DFT results

| compound | symmetry | theory | remark | result | experiment |
|---|---|---|---|---|---|
| ε-FeSi | No. 198 | rVV10 | - | rigidity modulus μ of the isotropic aggregate 140 GPa; isotropic Young's modulus 344 GPa; Poisson's ratio of a randomly oriented polycrystal 0.229; single-crystal elastic constant C11 378 GPa; single-crystal elastic constant C12 129 GPa; single-crystal elastic constant C13 129 GPa | shear modulus 116.5 GPa (ultrasonic interferometry with synchrotron X-rays), Young's modulus 310 GPa, C11 316.7 GPa (single crystal, 300 K), C12 112.9 GPa (single crystal, 292.8 K, ultrasonic pulse-echo) |
| Tl2SnS3 | C2/m | PBE+D3 | D3 may have made this false | V/N 28 A^3/atom | volume 27.15 Å³/atom (diffraction) |
| orthorhombic bixbyite Mn2O3 | - | PBEsol | - | magnetization M 0.1 Bohr magnetons per atom | - |
| SrB6 | No. 221 | vdW-DF3-opt2 | - | calculated band gap 0.0 eV | band gap 1.15 eV (cubic hexaboride, single crystal, ARPES) |
| CuHg(SeO3)2 | P21/c | LDA | - | spin moment at the Cu site 0.57 Bohr magnetons | - |
| Bi12SiO20 | No. 197 | HSE06+D3 | - | compression modulus 71 GPa | bulk modulus 63 GPa (powder, synchrotron X-ray diffraction under pressure) |
| hexagonal close-packed Mg | - | PBEsol | - | a-axis length 3.175 Å; length of lattice vector c 5.157 Å | a = 3.209, c = 5.213 Å (hcp, 293 K) |
| rhombohedral B4C | R-3m | PBE+D3 | - | a-axis length 5.609 Å; length of lattice vector c 12.034 Å | a = 5.6, c = 12.12 Å |
| Ti5Ge3 | No. 193 | PBEsol | - | length of lattice vector c 5.145 Å | a = 7.563, c = 5.228 Å (D8_8) |
| pyrite FeS2 | Pa-3 | PBE0 | - | V/N 13 A^3/atom | volume 13.25 Å³/atom (295 K, diffraction) |
| Ag2GeS3 | No. 36 | r2SCAN | - | E_form -0.3 eV atom⁻¹ | formation enthalpy -198 kJ/mol (298 K, EMF) |
| rock-salt BaSe | - | HSE06+D3 | - | E_form -2.4 eV atom⁻¹ | formation enthalpy -89 kcal/mol (298.15 K) |
| β-brass (ZnCu) | - | r2SCAN | - | single-crystal elastic constant C33 147 GPa; single-crystal elastic constant C44 98.0 GPa; single-crystal elastic constant C66 98.0 GPa | C44 82.4 GPa (298 K, adiabatic) |
| Tl2Hg3Se4 | C2/c | vdW-DF3-opt2 | - | V/N 28 A^3/atom | volume 27.26 Å³/atom (293 K, diffraction) |
| rock-salt CsF | - | LDA | - | V/N 25 A^3/atom | volume 27.11 Å³/atom (diffraction) |
| D019 YAl3 | P63/mmc | revPBE+D3 | - | E_form -0.4 eV atom⁻¹ | formation enthalpy -186 kJ/mol (give or take 0.019, at 298 K, by high-temperature Calvet calorimetry) |